| Compound | Space group | Case | expt. | Theory | Remark | Result |
|---|---|---|---|---|---|---|
| tetragonal Ti3Zn2In | P4/mmm | - | - | HSE | without LO-TO splitting | highest-frequency Γ mode without LO–TO splitting 233 1/cm |
| orthorhombic W2B3 | Imm2 | - | - | AM05 | - | electronic density of states near the Fermi level (within about 0.2 eV) 0.266 states/eV per atom |
| monoclinic BaAs2 | P2_1/m | - | - | LDA | doubtful: it includes the strain energy of another functional's geometry | enthalpy of formation -0.8 eV atom⁻¹ |
| AlSb | F-43m | - | volume 28.86 Å³/atom (diffraction) | GGA-PBEsol | - | mean atomic volume 29 Å³/atom |
| hexagonal W5MoN6 | P-6m2 | - | - | HSE | - | electronic density of states near the Fermi level (within about 0.4 eV) 0.416 states/eV per atom |
| tetragonal Mg3Cu2In | P4/mmm | -1.5% (001) biaxial strain | - | PET-MAD-S 1.6 (machine-learned potential) | without LO-TO splitting | highest-frequency Γ mode without LO–TO splitting 276 1/cm |
| tetragonal Cs2CaMgBi2 | P-4m2 | - | - | PET-MAD-S 1.6 (machine-learned potential) | - | C44 7.79 GPa; ν_H 0.225; polycrystalline longitudinal elastic wave velocity v_l 2.473 km/s; polycrystalline transverse sound velocity 1.474 km/s; θ_D from the mean sound velocity 139.5 K |
| trigonal HfCrSi2C4 | P3m1 | - | - | HISS | without LO-TO splitting | highest-frequency Γ mode without LO–TO splitting 905 1/cm |
| tetragonal Ta2Nb5 | I4/mmm | - | - | HSE | - | calculated E_gap 0.0 eV |
| orthorhombic HfTi3C2N2 | Pmmm | - | - | r²SCAN | - | mean atomic volume 10 Å³/atom |
| tetragonal Ti4NiZn | P4/mmm | - | - | PET-OMat-S (machine-learned potential) | - | incompressibility 117 GPa |
| K2CdPbO4 | I-42m | - | - | GGA-PBEsol | - | lowest optical-branch frequency at the BZ center (negative for an imaginary mode) 73.13 1/cm |
| YGa3O6 | R3 | - | - | GGA-PBEsol | - | mean atomic volume 11 Å³/atom |
| trigonal In5AlSb4As2 | P3m1 | - | - | r²SCAN+D3(BJ) | - | mean atomic volume 31 Å³/atom |
| monoclinic PtSeTe | C2/m | shear strain of +0.75% between the [010] and [001] directions | - | rVV10 | - | electronic density of states near the Fermi level (within about 0.2 eV) 0.393 states/eV per atom; elastic strain energy 0.190 meV atom⁻¹; shear stress τ 0.337 GPa |
| In2Ga2AsP3 | Pm | - | - | PET-OMat-S (machine-learned potential) | - | enthalpy of formation -0.3 eV atom⁻¹ |
| monoclinic LiCdGaTe3 | Cm | - | - | GGA-PBEsol | - | enthalpy of formation -0.5 eV atom⁻¹ |
| trigonal In2GaPAs2 | P3m1 | - | - | HSE | - | electron band mass 0.05 m_e |
| monoclinic In2AlP2Sb | Cm | - | - | PET-OMat-S (machine-learned potential) | without LO-TO splitting | highest-frequency Γ mode without LO–TO splitting 400 1/cm |
| monoclinic SrGeNb2O8 | C2/m | -1% (001) biaxial strain | - | SOGGA11-X | - | calculated E_gap 7.8 eV |
| HRhSe2 | Pmn21 | - | - | r²SCAN+D3(BJ) | - | mean atomic volume 18 Å³/atom |
| monoclinic Cu2CdSiS4 | Pc | - | Cu2CdSiS4 (Pmn21): volume 19.24 Å³/atom (diffraction) | r²SCAN | - | mean atomic volume 19 Å³/atom |
| 1T-HfS2 | P-3m1 | - | - | r²SCAN+D3(BJ) | - | mean atomic volume 22 Å³/atom |
| tetragonal ScZrAl | I4mm | - | - | GGA-PBEsol | - | electronic density of states near the Fermi level (within about 0.2 eV) 0.797 states/eV per atom; average band velocity magnitude at E_F 3.201 10⁵ m/s; arithmetic mean of the Voigt and Reuss shear moduli 46.32 GPa; isotropic Young's modulus in the Voigt–Reuss–Hill (VRH) scheme 118.4 GPa; C11 147.8 GPa; C12 35.46 GPa |